With DFT (PBEsol), we obtain for MgCd3Zn3Te7 (R3m) (remark: doubtful) a mean electronic relative permittivity of 8.533 and a long-wavelength refractive index (mean over directions) of 2.921.
With HSEsol, we obtain for HfTi2Si6 (C222) a calculated band gap of 0.00 eV.
Calculations on ScNi5 (F-43m) (+0.8% biaxial strain in the (111) plane) with PET-OMAD-S (machine-learned potential) (remark: without LO-TO splitting) yield a highest zone-center phonon of 405 cm⁻¹.
With MACE-MPA-0 (machine-learned potential), we obtain for Al3BAs3Sb (P3m1) a bulk modulus of 73 GPa.
With rVV10, we obtain for Ga4TeSe3 (Pm) a volume of 27.3 Å³ per atom.
With DFT (PBEsol), we obtain for CdZn4Se4Te (R3m) (-1.6% biaxial strain in the (11-20) plane) a lowest optical phonon at the zone centre (negative if imaginary) of 22.40 cm⁻¹.
With PET-OMat-S (machine-learned potential), we obtain for Ta2TiMo9 (Immm) a volume of 16.1 Å³ per atom.
Calculations on CaMn2Bi2 (P21/m) with optB86b-vdW (remark: not the ground state) yield a density of states within about 0.2 eV of the Fermi level of 0.686 states/eV per atom, a spin polarisation near the Fermi level of -19.87 % and a largest spin moment on one atom of 3.360 μB. Experimentally, CaMn2Bi2 (trigonal CaAl2Si2-type, P-3m1) has an ordered moment of 3.85 μB (for Mn, neutron diffraction).
Calculations on TaNi (P4/nmm) (+1.5% biaxial strain in the (001) plane) with PBEsol+DMFT yield a largest lasting moment of a d shell in the paramagnet of 0.033 μB, a largest instantaneous moment of a d shell of 1.044 μB and a mass enhancement of the quasiparticles of 1.110.
Calculations on BaPtSn2Si (I4mm) with SevenNet-0 (machine-learned potential) yield an elastic constant C44 of 19.78 GPa, a highest zone-centre vibration of the computed cell of 322.3 cm⁻¹, an energy of mixing from BaPtSn3 and BaPtSi3 in the I4mm structure of 5.455 meV/atom, a Poisson's ratio (Hill average) of 0.395, a longitudinal speed of sound in a polycrystal of 3.501 km/s and a transverse speed of sound in a polycrystal of 1.456 km/s.
Calculations on Mg2Zn2SnGeO8 (C2/m) with DFT (PBEsol) yield a longitudinal speed of sound in a polycrystal of 6.848 km/s, a transverse speed of sound in a polycrystal of 3.721 km/s and an elastic Debye temperature of 557.3 K.
With optB86b-vdW, we obtain for ZrNbVN3 (P-3m1) a calculated band gap of 0.00 eV.
With hybrid DFT (HSE06), we obtain for La2OCl (R-3m) (remark: without LO-TO splitting) a highest zone-center phonon of 329 cm⁻¹.
Calculations on VIr (I41/amd) with r2SCAN-L yield a density of states within about 0.2 eV of the Fermi level of 0.979 states/eV per atom and a mean Fermi velocity of 3.112 10⁵ m/s.
Calculations on GaAl2N3 (I-4m2) (-3% uniaxial strain along [001]) with HSE06+BSE yield a refractive index at 589 nm with excitons of 2.305. As measured, GaAl2N3 (alloy, P63mc) has a refractive index of 2.176 (film, in the basal plane, prism coupling at 632.8 nm).
With hybrid DFT (HSE06), we obtain for TaMo5 (P2/m) (-2% uniaxial strain along [100]) a density of states within about 0.2 eV of the Fermi level of 0.400 states/eV per atom, an energy relative to the unstrained cell of 5.776 meV/atom and a uniaxial stress, positive in tension of -5.251 GPa.